| Compound | Space group | Case | measured | Theory | Remark | Result |
|---|---|---|---|---|---|---|
| SrBiO₅N | #8 | - | - | r2SCAN meta-GGA | - | elastic tensor component C44 19.6 GPa; elastic tensor component C55 17.1 GPa; elastic tensor component C66 19.4 GPa; elastic tensor component C15 3.5 GPa; elastic tensor component C25 -0.1 GPa; elastic tensor component C35 -1.6 GPa |
| hafnium titanium nickel antimonide (HfTi₂Ni₄Sb₄) | #121 | - | - | r2SCAN meta-GGA | - | vibrational free energy at 50 K 34 meV atom⁻¹; vibrational free energy at 100 K 31 meV atom⁻¹; vibrational free energy at 200 K 15 meV atom⁻¹; vibrational free energy at 298 K -12 meV atom⁻¹; vibrational free energy at 600 K -137 meV atom⁻¹; vibrational free energy at 1000 K -363 meV atom⁻¹ |
| CaCo₃C₄O₁₂ | #1 | - | - | r2SCAN+U and HSE06 | signs depend on the cell's orientation | piezoelectric coefficient e21 -0.22 C/m²; piezoelectric coefficient e22 0.27 C/m²; piezoelectric coefficient e23 -0.02 C/m²; piezoelectric coefficient e24 -0.24 C/m²; piezoelectric coefficient e25 0.17 C/m²; piezoelectric coefficient e26 0.11 C/m² |
| pyrite-type palladium diarsenide | - | - | - | r2SCAN meta-GGA | - | ħΩ_p 2.0 eV; root-mean-square Fermi velocity 0.43 ×10⁶ m/s; total density of states at EF (spin up + spin down) 0.15 per eV per atom; λe-ph 0.10; λtr 0.10; median phonon energy weighted by α_tr²F(ω)/ω 20 meV |
| sodium monoxide | #225 | n-type carriers | - | HSE06+SOC | - | Seebeck coefficient (1e+18 cm⁻³ doping, 900 K) -511 μV/K; Seebeck coefficient (1e+19 cm⁻³ doping, 900 K) -315 μV/K; Seebeck coefficient (1e+20 cm⁻³ doping, 900 K) -138 μV/K |
| CoSrP₂O₇ | #14 | 600 K | - | r2SCAN+U | - | median phonon mean free path for heat conduction 11 nm; median velocity of the phonons responsible for heat conduction 2.8 km/s; median lifetime of the phonons responsible for heat conduction 3.3 ps |
| Ca4Al3CrSiBO14 | P1 | - | - | r2SCAN+U and HSE06 | signs depend on the cell's orientation | piezoelectric coefficient e11 -0.12 C/m²; piezoelectric coefficient e12 -0.17 C/m²; piezoelectric coefficient e13 -0.19 C/m²; piezoelectric coefficient e14 -0.12 C/m²; piezoelectric coefficient e15 -0.20 C/m²; piezoelectric coefficient e16 0.03 C/m² |
| Y₂SiO₄Se | #57 | - | - | r2SCAN meta-GGA | - | vibrational frequency with the highest IR intensity 944 cm-1; IR intensity of the most intense mode 956 km/mol; total integrated IR intensity 6389 km/mol; highest polar LO phonon frequency 999 cm-1 |
| silver cobalt rhodium fluoride (AgCoRhF₆) | #149 | - | - | r2SCAN+U and HSE06 | - | maximum e33 over all directions 0.06 C/m²; longitudinal d_max 2.0 pC/N; maximum shear piezoelectric charge constant 4.6 pC/N; hydrostatic d coefficient magnitude 0.0 pC/N; maximum g33 over all directions 40.5 mV m/N; maximum thickness-mode electromechanical coupling coefficient k_t² 0.1 % |
| beta-LiAsSe₂ | - | - | - | r2SCAN meta-GGA | signs depend on the cell's orientation | second harmonic generation (SHG) coefficient d33 270 pm/V; second harmonic generation (SHG) coefficient d13 -136 pm/V; second harmonic generation (SHG) coefficient d31 102 pm/V; second harmonic generation (SHG) coefficient d32 -31.3 pm/V; second harmonic generation (SHG) coefficient d11 13.6 pm/V; second harmonic generation (SHG) coefficient d12 -6.52 pm/V |
| cubic magnesium dioxide | - | - | - | r2SCAN meta-GGA | - | total (electronic + ionic) dielectric constant 6 |
| platinum selenide (PtSe) | #84 | - | - | r2SCAN meta-GGA | - | high-frequency dielectric constant 18.3; ε_ionic 1.83; real part of the refractive index 4.28; linear birefringence 0.103; sub-bandgap reflectance 0.386; electronic contribution to the polarizability 8.08 Å³ per formula unit |
| Ba₂CuAu intermetallic | #26 | - | - | r2SCAN meta-GGA | - | maximum phonon energy 14 meV |
| Ca₃MgFe₂C₆O₁₈ | #2 | - | - | r2SCAN+U and HSE06 | - | highest polar LO phonon frequency 1586 cm-1 |
| ZrCuGe | Pnma | - | - | r2SCAN meta-GGA | - | λe-ph 0.28; partial λ of the lowest three phonon branches relative to λ_tot 13 %; Tc 0.00 K; superconducting critical temperature Tc (anisotropic calculation) 0.00 K; Sommerfeld constant γ including the electron-phonon factor (1 + λ) 3.7 mJ/(K² mol of formula units); total density of states at EF (spin up + spin down) 0.40 per eV per atom |
| Ba₂OS | #31 | - | - | r2SCAN+rVV10 and r2SCAN | - | maximum e33 over all directions 1.00 C/m²; longitudinal d_max 17.7 pC/N; maximum shear piezoelectric charge constant 20.3 pC/N; hydrostatic d coefficient magnitude 6.5 pC/N; maximum g33 over all directions 131 mV m/N; maximum thickness-mode electromechanical coupling coefficient k_t² 10.2 % |
| quadruple perovskite Mn₇LaO₁₂ | #12 | - | highest zone-centre phonon 644.2 cm⁻¹ (powder, 295 K, Raman) | r2SCAN+U | has imaginary modes; without LO-TO splitting | highest optical phonon frequency at Γ 572 cm-1 |
| BaTb2S4 | Pnma | at 600 K | - | r2SCAN+rVV10 | - | median phonon mean free path for heat conduction 21 nm; median velocity of the phonons responsible for heat conduction 2.3 km/s; median lifetime of the phonons responsible for heat conduction 8.1 ps |
| lanthanum monosilicate | #14 | - | - | r2SCAN meta-GGA | - | total (electronic + ionic) dielectric constant 15 |
| strontium bismuth fluoride (SrBi₂F₈) | #12 | valence-band holes | - | r2SCAN+SOC | - | peak τ-scaled power factor σS²/τ at room temperature 10 ×10¹⁰ W/(m K² s); peak τ-scaled power factor σS²/τ at 600 K 19 ×10¹⁰ W/(m K² s); peak τ-scaled power factor σS²/τ at 900 K 25 ×10¹⁰ W/(m K² s) |
| C₄H₆O₄ | #14 | - | - | r2SCAN+rVV10 | - | average on-site IFC (C) 867 N/m; average on-site IFC (H) 220 N/m; average on-site IFC (O) 502 N/m |
| ZrSe2 | R-3m | holes | - | HSE06+SOC | - | Seebeck coefficient (1e+18 cm⁻³ doping, 600 K) 530 μV/K; Seebeck coefficient (1e+19 cm⁻³ doping, 600 K) 342 μV/K; Seebeck coefficient (1e+20 cm⁻³ doping, 600 K) 177 μV/K; Seebeck coefficient (1e+21 cm⁻³ doping, 600 K) 59 μV/K |
| Bi3AsSe3 | P21/m | electrons | - | r2SCAN+SOC | The undoped crystal's own electrons and holes change the coefficient by 10 μV/K or more up to 10¹⁹ per cm³ at 300 K, up to 10¹⁹ at 600 K and up to 10²⁰ at 900 K, and the second set's often at heavier doping and lower temperature too. Those values hang on the gap, and on giving electrons and holes the same relaxation time. r2SCAN usually makes a gap too narrow. HSE06 gives these bands a gap of 0.04 eV | Seebeck coefficient (1e+18 cm⁻³ doping, 300 K) -69 μV/K; Seebeck coefficient (1e+19 cm⁻³ doping, 300 K) -175 μV/K; Seebeck coefficient (1e+20 cm⁻³ doping, 300 K) -71 μV/K; Seebeck coefficient (1e+21 cm⁻³ doping, 300 K) -35 μV/K |
| orthorhombic YMnO3 | Pnma | - | - | r2SCAN+U | - | average frequency weighted by the Y partial VDOS 180 cm-1; average frequency weighted by the Mn partial VDOS 289 cm-1; average frequency weighted by the O partial VDOS 414 cm-1 |
| Cd₅B₃O₉F | #8 | n-type carriers | - | HSE06+SOC | - | Seebeck coefficient (1e+18 cm⁻³ doping, 600 K) -465 μV/K; Seebeck coefficient (1e+19 cm⁻³ doping, 600 K) -270 μV/K; Seebeck coefficient (1e+20 cm⁻³ doping, 600 K) -104 μV/K |
| LiZnPO4 | Pna21 | holes | - | r2SCAN+SOC | - | Seebeck coefficient (1e+18 cm⁻³ doping, 600 K) 801 μV/K; Seebeck coefficient (1e+19 cm⁻³ doping, 600 K) 603 μV/K; Seebeck coefficient (1e+20 cm⁻³ doping, 600 K) 404 μV/K; Seebeck coefficient (1e+21 cm⁻³ doping, 600 K) 208 μV/K |
| AuLaTeS | #166 | - | - | r2SCAN+SOC | The undoped crystal's own electrons and holes change the coefficient by 10 μV/K or more up to 10¹⁹ per cm³ at 300 K, up to 10²⁰ at 600 K and up to 10²⁰ at 900 K, and the second set's often at heavier doping and lower temperature too. Those values, of which some even have their sign reversed, hang on the gap, and on giving electrons and holes the same relaxation time. r2SCAN can close a real gap | intrinsic S at room temperature -32 μV/K; intrinsic S at 600 K -42 μV/K; intrinsic S at 900 K -33 μV/K |
| barium hafnium oxide (Ba₆HfO₈) | #225 | - | - | r2SCAN meta-GGA | - | maximum phonon frequency 555 cm-1; ⟨ωph⟩ 210 cm-1; Debye temperature θD from the average phonon frequency 402 K; largest gap in the vibrational density of states (VDOS) 94 cm-1; E_ZPE 39.0 meV atom⁻¹; cv at 298 K 0.297 J g⁻¹ K⁻¹ |
| MgCa₂AsP | #36 | valence-band holes | - | r2SCAN+SOC | - | peak τ-scaled power factor σS²/τ at room temperature 7.8 ×10¹⁰ W/(m K² s); peak τ-scaled power factor σS²/τ at 600 K 25 ×10¹⁰ W/(m K² s); peak τ-scaled power factor σS²/τ at 900 K 43 ×10¹⁰ W/(m K² s) |
| magnesium mercury sulfide (Mg₂HgS₃) | #43 | - | - | r2SCAN meta-GGA | - | calculated minimum direct band gap with spin-orbit coupling 2.19 eV |
| La₅B₄N₉ | #57 | valence-band holes | - | r2SCAN+SOC | - | Seebeck coefficient (1e+18 cm⁻³ doping, 300 K) 601 μV/K; Seebeck coefficient (1e+19 cm⁻³ doping, 300 K) 404 μV/K; Seebeck coefficient (1e+20 cm⁻³ doping, 300 K) 214 μV/K; Seebeck coefficient (1e+21 cm⁻³ doping, 300 K) 70 μV/K |
| yttrium aluminum selenide (YAlSe₃) | #40 | - | - | r2SCAN and r2SCAN+rVV10 | signs depend on the cell's orientation | electronic term of the EO tensor element r33 1.61 pm/V; electronic term of the EO tensor element r23 0.01 pm/V; electronic term of the EO tensor element r51 -1.12 pm/V; electronic term of the EO tensor element r13 -1.12 pm/V; electronic term of the EO tensor element r42 0.00 pm/V |